DFT results

2H-CuScO2 [P63/mmc], temperature: 300
functional: Boltzmann equation in r²SCAN
mean κ_lat at T = 300 K obtained by solving the phonon Boltzmann equation with r2SCAN force constants: 23.49 W m-1 K-1
minimum principal component of κ_ph(300 K) from the BTE at the r²SCAN level: 20.34 W m-1 K-1
max-to-min anisotropy ratio of the phonon thermal conductivity at 300 K from r²SCAN BTE calculations: 1.46
average phonon linewidth-to-frequency ratio at 300 K from the Boltzmann transport equation with r2SCAN: 1.50 %
r2SCAN BTE coherent share of κ_lat at 300 K: 1.00 %

SrAl2Ge2As2 [R-3m], temperature: 300
functional: Boltzmann equation in r²SCAN+rVV10
mean κ_lat at T = 300 K obtained by solving the phonon Boltzmann equation with r2SCAN force constants: 14.58 W m-1 K-1
lattice thermal conductivity along the least conductive direction at 300 K (dispersion-corrected r2SCAN): 10.55 W m-1 K-1
lattice thermal conductivity anisotropy κ_max/κ_min at 300 K (dispersion-corrected r2SCAN): 1.6
mode-averaged phonon linewidth normalized by frequency at 300 K in r2SCAN with van der Waals corrections: 0.6 %
r2SCAN BTE coherent share of κ_lat at 300 K: 1.00 %

WSi2As2P2 [R3m], temperature: 300
functional: Boltzmann equation in r²SCAN+rVV10
mean κ_lat at T = 300 K obtained by solving the phonon Boltzmann equation with r2SCAN force constants: 76.67 W m-1 K-1
minimum principal component of κ_ph(300 K) from the BTE at the r²SCAN level: 5.38 W m-1 K-1
lattice thermal conductivity anisotropy κ_max/κ_min at 300 K (dispersion-corrected r2SCAN): 20.9
mode-averaged phonon linewidth normalized by frequency at 300 K in r2SCAN with van der Waals corrections: 0.2 %
r2SCAN BTE coherent share of κ_lat at 300 K: 0.06 %

Cs3BaZrSbTe3 [P21/c], temperature: 300
functional: Boltzmann equation in r²SCAN
mean κ_lat at T = 300 K obtained by solving the phonon Boltzmann equation with r2SCAN force constants: 0.19 W m-1 K-1
minimum principal component of κ_ph(300 K) from the BTE at the r²SCAN level: 0.17 W m-1 K-1
max-to-min anisotropy ratio of the phonon thermal conductivity at 300 K from r²SCAN BTE calculations: 1.21
mean fractional phonon linewidth ⟨Γ/ω⟩ at T = 300 K from r²SCAN: 6.4 %
r2SCAN coherence fraction κ_C/(κ_P + κ_C) at 300 K: 62 %

ZnGa2GeN4 [I-42m], temperature: 300
functional: Boltzmann equation in r²SCAN
mean κ_lat at T = 300 K obtained by solving the phonon Boltzmann equation with r2SCAN force constants: 85.96 W m-1 K-1
smallest principal value of the lattice thermal conductivity tensor at 300 K calculated with the r²SCAN functional: 85.0 W m-1 K-1
max-to-min anisotropy ratio of the phonon thermal conductivity at 300 K from r²SCAN BTE calculations: 1.05
average phonon linewidth-to-frequency ratio at 300 K from the Boltzmann transport equation with r2SCAN: 0.39 %
r2SCAN BTE coherent share of κ_lat at 300 K: 0.22 %

TmOBr [R-3m], temperature: 300
functional: Boltzmann equation in r²SCAN+D4
mean κ_lat at T = 300 K obtained by solving the phonon Boltzmann equation with r2SCAN force constants: 11.68 W m-1 K-1
mode-averaged phonon linewidth normalized by frequency at 300 K in r2SCAN with van der Waals corrections: 1.0 %
r2SCAN BTE coherent share of κ_lat at 300 K: 1.00 %

Se5S [P2/c], temperature: 300
functional: Boltzmann equation in r²SCAN+rVV10
mean κ_lat at T = 300 K obtained by solving the phonon Boltzmann equation with r2SCAN force constants: 0.86 W m-1 K-1
minimum principal component of κ_ph(300 K) from the BTE at the r²SCAN level: 0.37 W m-1 K-1
max-to-min anisotropy ratio of the phonon thermal conductivity at 300 K from r²SCAN BTE calculations: 4.62
average phonon linewidth-to-frequency ratio at 300 K from the Boltzmann transport equation with r2SCAN: 5.17 %
r2SCAN BTE coherent share of κ_lat at 300 K: 17.78 %

NaGa3SnP4 [P3m1], temperature: 300
functional: Boltzmann equation in r²SCAN+rVV10
mean κ_lat at T = 300 K obtained by solving the phonon Boltzmann equation with r2SCAN force constants: 8.89 W m-1 K-1
lattice thermal conductivity along the least conductive direction at 300 K (dispersion-corrected r2SCAN): 1.81 W m-1 K-1
lattice thermal conductivity anisotropy κ_max/κ_min at 300 K (dispersion-corrected r2SCAN): 6.8
mode-averaged phonon linewidth normalized by frequency at 300 K in r2SCAN with van der Waals corrections: 1.0 %
r2SCAN BTE coherent share of κ_lat at 300 K: 0.77 %

wurtzite-kesterite Ag2ZnSnS4, temperature: 300
functional: Boltzmann equation in r²SCAN+rVV10
mean κ_lat at T = 300 K obtained by solving the phonon Boltzmann equation with r2SCAN force constants: 0.65 W m-1 K-1
minimum principal component of κ_ph(300 K) from the BTE at the r²SCAN level: 0.62 W m-1 K-1
max-to-min anisotropy ratio of the phonon thermal conductivity at 300 K from r²SCAN BTE calculations: 1.11
mode-averaged phonon linewidth normalized by frequency at 300 K in r2SCAN with van der Waals corrections: 3.5 %
r2SCAN BTE coherent share of κ_lat at 300 K: 18.25 %

Be4AlAsSe4 [I-4], temperature: 300, grain: 20
functional: Boltzmann equation in r²SCAN
mean κ_lat at T = 300 K obtained by solving the phonon Boltzmann equation with r2SCAN force constants: 40.59 W m-1 K-1
minimum principal component of κ_ph(300 K) from the BTE at the r²SCAN level: 39.85 W m-1 K-1
max-to-min anisotropy ratio of the phonon thermal conductivity at 300 K from r²SCAN BTE calculations: 1.06
average phonon linewidth-to-frequency ratio at 300 K from the Boltzmann transport equation with r2SCAN: 0.45 %
r2SCAN BTE coherent share of κ_lat at 300 K: 0.28 %
average lattice thermal conductivity at 300 K for a grain size of 20 nm (r2SCAN): 6.9 W m-1 K-1

LiHfZrIr2CuSn2 [R3m], temperature: 300
functional: Boltzmann equation in r²SCAN+rVV10
mean κ_lat at T = 300 K obtained by solving the phonon Boltzmann equation with r2SCAN force constants: 1.11 W m-1 K-1
minimum principal component of κ_ph(300 K) from the BTE at the r²SCAN level: 1.10 W m-1 K-1
max-to-min anisotropy ratio of the phonon thermal conductivity at 300 K from r²SCAN BTE calculations: 1.03
average phonon linewidth-to-frequency ratio at 300 K from the Boltzmann transport equation with r2SCAN: 6.51 %
r2SCAN BTE coherent share of κ_lat at 300 K: 25.59 %

PtSn3Se4S4 [P-3m1], temperature: 300
functional: Boltzmann equation in r²SCAN+rVV10
mean κ_lat at T = 300 K obtained by solving the phonon Boltzmann equation with r2SCAN force constants: 12.55 W m-1 K-1
minimum principal component of κ_ph(300 K) from the BTE at the r²SCAN level: 0.56 W m-1 K-1
lattice thermal conductivity anisotropy κ_max/κ_min at 300 K (dispersion-corrected r2SCAN): 33.0
mode-averaged phonon linewidth normalized by frequency at 300 K in r2SCAN with van der Waals corrections: 1.5 %
r2SCAN BTE coherent share of κ_lat at 300 K: 0.98 %

AlN [P42/mnm], temperature: 300, grain: 20
functional: Boltzmann equation in r²SCAN
mean κ_lat at T = 300 K obtained by solving the phonon Boltzmann equation with r2SCAN force constants: 251.21 W m-1 K-1
minimum principal component of κ_ph(300 K) from the BTE at the r²SCAN level: 216.47 W m-1 K-1
max-to-min anisotropy ratio of the phonon thermal conductivity at 300 K from r²SCAN BTE calculations: 1.48
average phonon linewidth-to-frequency ratio at 300 K from the Boltzmann transport equation with r2SCAN: 0.23 %
r2SCAN BTE coherent share of κ_lat at 300 K: 0.13 %
average lattice thermal conductivity at 300 K for a grain size of 20 nm (r2SCAN): 28.7 W m-1 K-1
experimental value: AlN (2H, P63mc): thermal conductivity 2.85 W/(cm K)

BeGe2O5 [Pnnm], temperature: 300
functional: Boltzmann equation in r²SCAN
mean κ_lat at T = 300 K obtained by solving the phonon Boltzmann equation with r2SCAN force constants: 18.11 W m-1 K-1
smallest principal value of the lattice thermal conductivity tensor at 300 K calculated with the r²SCAN functional: 15.0 W m-1 K-1
max-to-min anisotropy ratio of the phonon thermal conductivity at 300 K from r²SCAN BTE calculations: 1.39
average phonon linewidth-to-frequency ratio at 300 K from the Boltzmann transport equation with r2SCAN: 1.04 %
r2SCAN BTE coherent share of κ_lat at 300 K: 2.65 %

Al2WN4 [R-3], temperature: 300
functional: Boltzmann equation in r²SCAN
mean κ_lat at T = 300 K obtained by solving the phonon Boltzmann equation with r2SCAN force constants: 33.79 W m-1 K-1
minimum principal component of κ_ph(300 K) from the BTE at the r²SCAN level: 26.39 W m-1 K-1
max-to-min anisotropy ratio of the phonon thermal conductivity at 300 K from r²SCAN BTE calculations: 1.84
average phonon linewidth-to-frequency ratio at 300 K from the Boltzmann transport equation with r2SCAN: 0.37 %
r2SCAN BTE coherent share of κ_lat at 300 K: 1.37 %

Pd3Pt5Se8 [P-4], temperature: 300, grain: 50
functional: Boltzmann equation in r²SCAN
mean κ_lat at T = 300 K obtained by solving the phonon Boltzmann equation with r2SCAN force constants: 12.11 W m-1 K-1
minimum principal component of κ_ph(300 K) from the BTE at the r²SCAN level: 11.14 W m-1 K-1
max-to-min anisotropy ratio of the phonon thermal conductivity at 300 K from r²SCAN BTE calculations: 1.13
average phonon linewidth-to-frequency ratio at 300 K from the Boltzmann transport equation with r2SCAN: 0.48 %
r2SCAN BTE coherent share of κ_lat at 300 K: 0.89 %
average lattice thermal conductivity at 300 K for a grain size of 50 nm (r2SCAN): 3.6 W m-1 K-1

LiNbTeSe [P63mc], temperature: 300
functional: Boltzmann equation in r²SCAN
mean κ_lat at T = 300 K obtained by solving the phonon Boltzmann equation with r2SCAN force constants: 6.00 W m-1 K-1
smallest principal value of the lattice thermal conductivity tensor at 300 K calculated with the r²SCAN functional: 1.51 W m-1 K-1
κ_L,max/κ_L,min (r2SCAN, 300 K): 5.5
mean fractional phonon linewidth ⟨Γ/ω⟩ at T = 300 K from r²SCAN: 2.4 %
r2SCAN BTE coherent share of κ_lat at 300 K: 1.21 %

NaYSnTe3 [Imm2], temperature: 300
functional: Boltzmann equation in r²SCAN+rVV10
mean κ_lat at T = 300 K obtained by solving the phonon Boltzmann equation with r2SCAN force constants: 1.90 W m-1 K-1
minimum principal component of κ_ph(300 K) from the BTE at the r²SCAN level: 0.90 W m-1 K-1
max-to-min anisotropy ratio of the phonon thermal conductivity at 300 K from r²SCAN BTE calculations: 3.64
average phonon linewidth-to-frequency ratio at 300 K from the Boltzmann transport equation with r2SCAN: 3.39 %
r2SCAN BTE coherent share of κ_lat at 300 K: 7.99 %

GaSbTe [Pnma], temperature: 300
functional: Boltzmann equation in r²SCAN
mean κ_lat at T = 300 K obtained by solving the phonon Boltzmann equation with r2SCAN force constants: 5.15 W m-1 K-1
minimum principal component of κ_ph(300 K) from the BTE at the r²SCAN level: 2.07 W m-1 K-1
max-to-min anisotropy ratio of the phonon thermal conductivity at 300 K from r²SCAN BTE calculations: 4.63
average phonon linewidth-to-frequency ratio at 300 K from the Boltzmann transport equation with r2SCAN: 0.71 %
r2SCAN BTE coherent share of κ_lat at 300 K: 0.74 %

Zr2(BO4)(PO4) [I-4m2], temperature: 300
functional: Boltzmann equation in r²SCAN
mean κ_lat at T = 300 K obtained by solving the phonon Boltzmann equation with r2SCAN force constants: 16.74 W m-1 K-1
smallest principal value of the lattice thermal conductivity tensor at 300 K calculated with the r²SCAN functional: 15.6 W m-1 K-1
max-to-min anisotropy ratio of the phonon thermal conductivity at 300 K from r²SCAN BTE calculations: 1.23
average phonon linewidth-to-frequency ratio at 300 K from the Boltzmann transport equation with r2SCAN: 1.10 %
r2SCAN BTE coherent share of κ_lat at 300 K: 3.00 %

LaAlTeO6 [P-6c2], temperature: 300
functional: Boltzmann equation in r²SCAN
mean κ_lat at T = 300 K obtained by solving the phonon Boltzmann equation with r2SCAN force constants: 11.59 W m-1 K-1
smallest principal value of the lattice thermal conductivity tensor at 300 K calculated with the r²SCAN functional: 11.3 W m-1 K-1
max-to-min anisotropy ratio of the phonon thermal conductivity at 300 K from r²SCAN BTE calculations: 1.04
average phonon linewidth-to-frequency ratio at 300 K from the Boltzmann transport equation with r2SCAN: 0.91 %
r2SCAN BTE coherent share of κ_lat at 300 K: 1.90 %

Rb3AsTe3 [C2/c], temperature: 300
functional: Boltzmann equation in r²SCAN+rVV10
mean κ_lat at T = 300 K obtained by solving the phonon Boltzmann equation with r2SCAN force constants: 0.29 W m-1 K-1
minimum principal component of κ_ph(300 K) from the BTE at the r²SCAN level: 0.25 W m-1 K-1
max-to-min anisotropy ratio of the phonon thermal conductivity at 300 K from r²SCAN BTE calculations: 1.39
mode-averaged phonon linewidth normalized by frequency at 300 K in r2SCAN with van der Waals corrections: 5.7 %
relative coherence contribution to the lattice thermal conductivity at 300 K (dispersion-corrected r2SCAN): 45 %

AuAlSi2As4 [I-4], temperature: 300
functional: Boltzmann equation in r²SCAN
mean κ_lat at T = 300 K obtained by solving the phonon Boltzmann equation with r2SCAN force constants: 5.47 W m-1 K-1
minimum principal component of κ_ph(300 K) from the BTE at the r²SCAN level: 4.61 W m-1 K-1
max-to-min anisotropy ratio of the phonon thermal conductivity at 300 K from r²SCAN BTE calculations: 1.28
average phonon linewidth-to-frequency ratio at 300 K from the Boltzmann transport equation with r2SCAN: 1.10 %
r2SCAN BTE coherent share of κ_lat at 300 K: 1.47 %

Ba3V2S8 [I-43d], temperature: 300
functional: Boltzmann equation in r²SCAN
mean κ_lat at T = 300 K obtained by solving the phonon Boltzmann equation with r2SCAN force constants: 0.37 W m-1 K-1
minimum principal component of κ_ph(300 K) from the BTE at the r²SCAN level: 0.37 W m-1 K-1
max-to-min anisotropy ratio of the phonon thermal conductivity at 300 K from r²SCAN BTE calculations: 1.00
mean fractional phonon linewidth ⟨Γ/ω⟩ at T = 300 K from r²SCAN: 4.0 %
r2SCAN coherence fraction κ_C/(κ_P + κ_C) at 300 K: 57 %

AuAlO2 [R-3m], temperature: 300
functional: Boltzmann equation in r²SCAN
mean κ_lat at T = 300 K obtained by solving the phonon Boltzmann equation with r2SCAN force constants: 38.26 W m-1 K-1
minimum principal component of κ_ph(300 K) from the BTE at the r²SCAN level: 34.83 W m-1 K-1
max-to-min anisotropy ratio of the phonon thermal conductivity at 300 K from r²SCAN BTE calculations: 1.15
average phonon linewidth-to-frequency ratio at 300 K from the Boltzmann transport equation with r2SCAN: 0.80 %
r2SCAN BTE coherent share of κ_lat at 300 K: 0.39 %

ZrCuSiAs-type LaZnAsO, temperature: 300
functional: Boltzmann equation in r²SCAN
mean κ_lat at T = 300 K obtained by solving the phonon Boltzmann equation with r2SCAN force constants: 5.92 W m-1 K-1
smallest principal value of the lattice thermal conductivity tensor at 300 K calculated with the r²SCAN functional: 3.06 W m-1 K-1
κ_L,max/κ_L,min (r2SCAN, 300 K): 2.4
mean fractional phonon linewidth ⟨Γ/ω⟩ at T = 300 K from r²SCAN: 2.0 %
r2SCAN BTE coherent share of κ_lat at 300 K: 2.38 %

BePtS2 [P-4m2], temperature: 300
functional: Boltzmann equation in r²SCAN
mean κ_lat at T = 300 K obtained by solving the phonon Boltzmann equation with r2SCAN force constants: 46.87 W m-1 K-1
smallest principal value of the lattice thermal conductivity tensor at 300 K calculated with the r²SCAN functional: 17.09 W m-1 K-1
κ_L,max/κ_L,min (r2SCAN, 300 K): 3.6
mean fractional phonon linewidth ⟨Γ/ω⟩ at T = 300 K from r²SCAN: 0.3 %
r2SCAN BTE coherent share of κ_lat at 300 K: 0.11 %

RhIrS3 [R-3], temperature: 300
functional: Boltzmann equation in r²SCAN+rVV10
mean κ_lat at T = 300 K obtained by solving the phonon Boltzmann equation with r2SCAN force constants: 24.45 W m-1 K-1
minimum principal component of κ_ph(300 K) from the BTE at the r²SCAN level: 24.34 W m-1 K-1
max-to-min anisotropy ratio of the phonon thermal conductivity at 300 K from r²SCAN BTE calculations: 1.01
average phonon linewidth-to-frequency ratio at 300 K from the Boltzmann transport equation with r2SCAN: 0.34 %
r2SCAN BTE coherent share of κ_lat at 300 K: 0.34 %

MgBeTe2 [I-42d], temperature: 300
functional: Boltzmann equation in r²SCAN+rVV10
mean κ_lat at T = 300 K obtained by solving the phonon Boltzmann equation with r2SCAN force constants: 15.40 W m-1 K-1
lattice thermal conductivity along the least conductive direction at 300 K (dispersion-corrected r2SCAN): 14.2 W m-1 K-1
max-to-min anisotropy ratio of the phonon thermal conductivity at 300 K from r²SCAN BTE calculations: 1.13
average phonon linewidth-to-frequency ratio at 300 K from the Boltzmann transport equation with r2SCAN: 0.48 %
r2SCAN BTE coherent share of κ_lat at 300 K: 0.72 %

Pt4AsS7 [P2/m], temperature: 300
functional: Boltzmann equation in r²SCAN
mean κ_lat at T = 300 K obtained by solving the phonon Boltzmann equation with r2SCAN force constants: 39.12 W m-1 K-1
smallest principal value of the lattice thermal conductivity tensor at 300 K calculated with the r²SCAN functional: 4.49 W m-1 K-1
κ_L,max/κ_L,min (r2SCAN, 300 K): 17.4
mean fractional phonon linewidth ⟨Γ/ω⟩ at T = 300 K from r²SCAN: 0.3 %
r2SCAN BTE coherent share of κ_lat at 300 K: 0.33 %

hafnon (HfSiO4), temperature: 300
functional: Boltzmann equation in r²SCAN
mean κ_lat at T = 300 K obtained by solving the phonon Boltzmann equation with r2SCAN force constants: 20.31 W m-1 K-1
minimum principal component of κ_ph(300 K) from the BTE at the r²SCAN level: 19.36 W m-1 K-1
max-to-min anisotropy ratio of the phonon thermal conductivity at 300 K from r²SCAN BTE calculations: 1.15
average phonon linewidth-to-frequency ratio at 300 K from the Boltzmann transport equation with r2SCAN: 1.00 %
r2SCAN BTE coherent share of κ_lat at 300 K: 1.59 %
experimental value: thermal conductivity 11 W/(m K) (polycrystal, 295 K)

Ru2HfSi [Fm-3m], temperature: 300
functional: Boltzmann equation in r²SCAN
mean κ_lat at T = 300 K obtained by solving the phonon Boltzmann equation with r2SCAN force constants: 15.62 W m-1 K-1
minimum principal component of κ_ph(300 K) from the BTE at the r²SCAN level: 15.62 W m-1 K-1
max-to-min anisotropy ratio of the phonon thermal conductivity at 300 K from r²SCAN BTE calculations: 1.00
average phonon linewidth-to-frequency ratio at 300 K from the Boltzmann transport equation with r2SCAN: 0.60 %
r2SCAN BTE coherent share of κ_lat at 300 K: 1.00 %